We ran RPA@r2SCAN on CuRuNb [#107] and found that its enthalpy of formation is -0.11 eV/atom.
When Mg$_2$SiO$_4$ [#227] ((110) plane strained biaxially by +1%) is calculated with SCAN+rVV10, the average volume per atom is 9.4 Å^3/atom. Experiment gives unstrained Mg2SiO4 (Fd-3m) a volume of 9.36 Å³/atom (diffraction).
We ran DFT-PBEsol on W$_2$NbHfC$_4$ [#25] and found that its lowest ω$_{opt}$(Γ) (< 0 if imaginary) is 58.56 1/cm.
When ZrTaN$_2$ [#189] is calculated with DFT (LDA), the enthalpy of formation is -1.63 eV/atom.
When InGa4P3Sb2 [R3m] (+3% biaxial strain in the (0001) plane, other dimensions held) is calculated with PET-OMAD-S+D3(BJ) (machine-learned potential) (remark: without LO-TO splitting), the highest Γ-point phonon frequency is 347 1/cm.
We ran r2SCAN-L on Ga2AlBP4 [I-42m] and found that its enthalpy of formation is -0.45 eV/atom.
When MgS [#136] is calculated with mBEEF, the average volume per atom is 23.5 Å^3/atom. Experiment gives MgS (Fm-3m) a volume of 17.61 Å³/atom (diffraction).
When chalcopyrite GaAgTe$_2$ (under +3.6% shear between [100] and [001]) is calculated with DD-RSH-CAM, the computed energy band gap is 1.29 eV. Measurements on unstrained GaAgTe2 (chalcopyrite, I-42d) find a band gap of 1.32 eV (direct).
We ran HISS on BaTiO3 [Amm2] (+0.75% shear strain between [001] and [010]) and found that its computed minimum direct band gap is 4.894 eV. Experimentally, unstrained BaTiO3 (tetragonal, P4mm) has a smallest direct gap of 3.13 eV (single crystal, 298 K, from k^2 extrapolation, optical absorption edge).
When AlZn$_2$Au$_3$ [#65] (pressurized to 2.5 GPa) is calculated with PET-OMat-S (machine-learned potential), the average volume per atom is 15.9 Å^3/atom.
When AlGa$_4$N$_2$As$_3$ [#160] ((0001) plane strained biaxially by +0.5%) is calculated with r2SCAN+D3(BJ), the near-Fermi-level density of states (DOS, window half-width ≈ 0.2 eV) is 0.092 states/eV per atom.
We ran DFT-PBEsol on CdZnGeS4 [I-4] and found that its lowest ω$_{opt}$(Γ) (< 0 if imaginary) is 75.72 1/cm, its mean electronic dielectric constant ε$_∞$ is 6.579, its n$_∞$ (orientational average) is 2.565 and its optical anisotropy Δn (n$_e$ − n$_o$) is -0.007.